DFT results

In the lab, KPb2Cl5 (P21/c) shows a volume of 27.44 Å³/atom (diffraction). KPb2Cl5 (space group P21/c) was studied in rVV10, where its atomic volume equals 27.6 A^3/atom.
Ag2KSbS3 (space group P-1, triclinic) (at the r2SCAN geometry) was studied in B3LYP, where its calculated smallest direct gap equals 3.03 eV.
CuSiO3·H2O (space group R-3) was studied in r2SCAN+D4 (remark: in its own antiferromagnetic order), where its magnetic moment equals 0.00 μB per atom.
As measured, NiO (Fm-3m) has a static permittivity of 11.9 (298 K). NiO (space group Fm-3m) was studied in PBEsol+U (remark: on the crystal relaxed again in that, with a U of 6.2 eV on Ni), where its static ε_r equals 12.7.
nickel thiophosphate (NiPS3) (space group C2/m, monoclinic) was studied in RPBE (remark: it relaxed far from the starting structure; in its own antiferromagnetic order), where its magnetic moment equals 0.00 μB per atom.
As measured, Fe2SiO4 (Pnma) has an ordered moment of 4 μB (fayalite, for Fe, 10 K, M2 site, neutron diffraction). Within B3LYP, Fe2SiO4 (space group Pnma) is found to have a spin moment at the Fe site of 3.47 μ_B.
Experiment gives LiB3O5 (Pna21) a formation enthalpy of -1113.7 kcal/mol for Li2B6O10 (polycrystal, 298 K, solution calorimetry). Within PBE+D3, LBO (LBO) (space group Pna21, orthorhombic) is found to have an enthalpy of formation of -2.44 eV per atom.
Experimentally, FeTiO3 (R-3) has a formation enthalpy of -1232 kJ/mol (ilmenite, 298 K). Within PBE+U, ilmenite ferrous titanate is found to have an enthalpy of formation of -2.66 eV per atom.
Within BLYP, wolframite-type nickel(II) tungstate (remark: of the electrons alone, at long wavelengths) is found to have a n of 2.82 and an optical anisotropy Δn of 0.188.
Within optB86b-vdW, MAX-phase V2GeC is found to have an aggregate shear modulus of 105 GPa, a polycrystalline Young's modulus E of 266 GPa, a polycrystalline Poisson's ratio ν of 0.265, a c11 of 297 GPa, a c12 of 128 GPa and a c13 of 140 GPa.
Hg6Cs2S7 (space group P42nm, tetragonal) was studied in optB88-vdW, where its enthalpy of formation equals -0.46 eV per atom.
Experimentally, Sr3Ga3TaSi2O14 (P321) has a = 8.293, c = 5.078 Å (diffraction). Sr3Ga3TaSi2O14 (space group P321) was studied in HSE06+D3, where its cell parameter a equals 8.235 Å and its lattice constant c equals 5.047 Å.
When K2ReH9 (P-62m) is measured, a = 9.607, c = 5.508 Å (hexagonal). Within r2SCAN, potassium nonahydridorhenate(VII) (K2ReH9) (space group P-62m, hexagonal) is found to have a cell parameter a of 9.508 Å and a lattice constant c of 5.516 Å.
In experiments on Ta2C (P-3m1), a = 3.094, c = 4.918 Å. Within OFR2, alpha-Ta2C (space group P-3m1) is found to have a cell parameter a of 3.102 Å and a lattice constant c of 4.927 Å.
In the lab, Cs4PbBr6 (R-3c) shows a volume of 42.84 Å³/atom (diffraction). Within revPBE+D3, zero-dimensional perovskite tetracesium lead hexabromide is found to have an atomic volume of 44.3 A^3/atom.
When YMg (Pm-3m) is measured, the volume is 27.37 Å³/atom (diffraction). B2 YMg (space group Pm-3m) was studied in HSE06+D3, where its atomic volume equals 26.1 A^3/atom.